Task: estimate the DFT-PBEsol result for neutral interstitial C in TaC (space group P6₃mc) (32-atom supercell, Ta-rich conditions).
Answer: defect formation energy 1.9 eV

Q: What does MACE-MPA-0 (machine-learned potential) give for a neutral vacancy on the N sublattice in Si₂N₂O (space group Cmc2₁) (pure-element reservoirs, 40-atom supercell)?
A: The defect formation energy is 4.8 eV.

Task: estimate the DFT-PBE result for t-ZrO₂.
Answer: volume 12 Å³ per atom
In experiments on it, the volume is 11.13 Å³/atom (diffraction).

Task: estimate the DFT-PBE result for the (110) surface of c-BP (11.3 Å slab).
Answer: ionization potential 5.6 eV

Q: What does PW91 give for the (110) surface of Ba₂CaMoO₆ (space group Fm3̄m) (5.9 Å slab) (remark: doubtful: it includes the strain energy of another functional's geometry)?
A: The surface energy is 0.9 J/m².

Task: estimate the DFT-PBEsol result for Y at the Sc position in ScAlO₃ perovskite (space group Pnma) (substitution level 1/8).
Answer: substitution energy -0.1 eV

Task: estimate the r2SCAN+D3(BJ) result for Nb₄S₃Se₄Te (space group Cm).
Answer: density of states within about 0.4 eV of the Fermi level 0.646 states/eV per atom

Task: estimate the DFT (LDA) result for a sheet of Mo₃Se₂STe₃.
Answer: calculated band gap 1.5 eV

Task: estimate the DFT-PBE result for a (001) film of TaAl₁₂ (film thickness ~8 Å).
Answer: work function 4.2 eV

Task: estimate the LDA (VWN) result for the (0001) surface of AgMg3 (space group P63/mmc) (7.3 Å film) (remark: doubtful: it includes the strain energy of another functional's geometry).
Answer: surface energy 0.9 J/m²

Q: What does rVV10 give for SnBiSbTe4 (space group C2/m) (remark: doubtful: the gap is so narrow that the bands may be inverted)?
A: The mean electron mass is 0.10 electron masses.

Q: What does MACE-MPA-0 (machine-learned potential) give for Si9C (space group Imm2)?
A: The energy of formation is 0.1 eV per atom.

Task: estimate the PET-OMat-S (machine-learned potential) result for RhPb₂ (space group I4/mcm).
Answer: volume 23 Å³ per atom
Experimentally, it has a volume of 21.64 Å³/atom (diffraction).

Task: estimate the DFT-PBEsol result for GeSi₂N₄ (space group Pm).
Answer: lattice constant a 7.758 Å, lattice constant b 2.967 Å and lattice constant c 7.766 Å

Task: estimate the DFT-PBEsol result for the (001) surface of Li₄RhH₄ (space group I4/m) (4.1 Å slab).
Answer: work function 3.1 eV

Task: estimate the BLYP result for the (001) surface of LaAsO₃ (space group P2₁/m) (18.2 Å slab).
Answer: ionization potential 4.6 eV

Task: estimate the DFT-PBEsol result for the (112̄0) surface of BiSbTe (space group P3m1) (6.6 Å slab).
Answer: surface energy 0.4 J/m²

Q: What does SevenNet-0 (machine-learned potential) give for I substituting for S (next to 3 Ta) in TaMoS4 (space group P-6m2) (1 in 16) (remark: doubtful: it includes the strain energy of another functional's geometry)?
A: The substitution energy is 0.8 eV.

Task: estimate the DFT-PBEsol result for the (010) surface of ZrTiGe₂ (space group Amm2) (5.8 Å slab).
Answer: density of states within about 0.2 eV of the Fermi level 0.899 states/eV per atom

Task: estimate the DFT-PBE result for the (100) surface of HfZrO₄ (space group I4̄m2) (4.0 Å slab).
Answer: ionization potential 7.1 eV

Task: estimate the DFT-PBE result for Li₂AlGaO₄ (space group C222₁).
Answer: energy of formation -2.4 eV per atom

Q: What does PBE+D3(BJ) give for the (100) surface of Mg3Zn2O5 (space group C2/m) (8.7 Å film) (remark: doubtful: it includes the strain energy of another functional's geometry)?
A: The surface energy is 3.0 J/m².

Q: What does DFT-PBE give for the (111) surface of Mo (space group Im3̄m) (3.6 Å slab)?
A: The surface energy is 3.0 J/m².
In experiments on Mo (Im-3m), the mean surface energy is 1.96 J/m² (solid-vapor, at the melting point).

Task: estimate the DFT-PBE result for the (100) surface of eta-Ta2N3 (space group Pnma) (8.2 Å film).
Answer: density of states within about 0.2 eV of the Fermi level 0.286 states/eV per atom